First-principles data

Formula & Space group & Functional & Remark & Highest Γ-point phonon frequency [cm-1] & experiment \\
\hline
InP & - & DFT-PBEsol & without LO-TO splitting & 295 & highest zone-centre phonon 306.9 cm⁻¹ (zinc blende (B3), confocal micro-Raman) \\
NaAu$_{2}$Cl$_{3}$ & No. 139 & PET-OMat-S (machine-learned potential) & doubtful: it relaxed to a cell whose proportions differ from the given one's by over 8%; without LO-TO splitting & 328 & - \\